1. La-Au-Al compound LaAuAl [P6̄2m, #189]: SevenNet-0 (machine-learned potential) VRH shear modulus G 13.86 GPa, VRH-averaged elastic modulus E 39.12 GPa, elastic modulus C11 83.42 GPa, elastic modulus C12 58.58 GPa, elastic modulus C13 72.93 GPa, elastic modulus C33 112.5 GPa
2. Mg5SSe4 [I4/mmm], +0.75% biaxial strain in the (001) plane: r²SCAN total (electronic + ionic) dielectric constant 20.1
3. orthorhombic antimony triselenide [Pnma, #62]: r2SCAN+rVV10 volume 27.8 Å^3/atom; vs experiment: volume = 26.92 Å³/atom (diffraction)
4. Ag₃PS₄ (silver tetrathiophosphate) [P4̄3m, #215]: LDA lowest zone-center optical phonon frequency (negative if imaginary) 20.83 cm^-1
5. Nb-Ir-Co compound NbIrCo₂ [P4/mmm, #123]: PBEsol density of states within about 0.2 eV of the Fermi energy 0.806 states/eV per atom, Fermi-surface average of vF 3.253 10⁵ m/s, VRH shear modulus G 161.7 GPa, VRH-averaged elastic modulus E 408.6 GPa, elastic modulus C11 447.9 GPa, elastic modulus C12 237.4 GPa
6. CsLiZnF6 [P312], +4.5% shear strain between [11-20] and [1-100]: r²SCAN density of states within about 0.2 eV of the Fermi energy 1.108 states/eV per atom, energy difference ΔE with respect to the unstrained lattice 0.751 meV per atom, shear component of the stress tensor 0.353 GPa
7. LiBaSF [P4/nmm, #129]: PBEsol (remark: doubtful) mh* (harmonic average over directions) 1.038 mₑ
8. AlInSi₂O₇ [C2, #5]: LDA (remark: doubtful) mh* (harmonic average over directions) 2.253 mₑ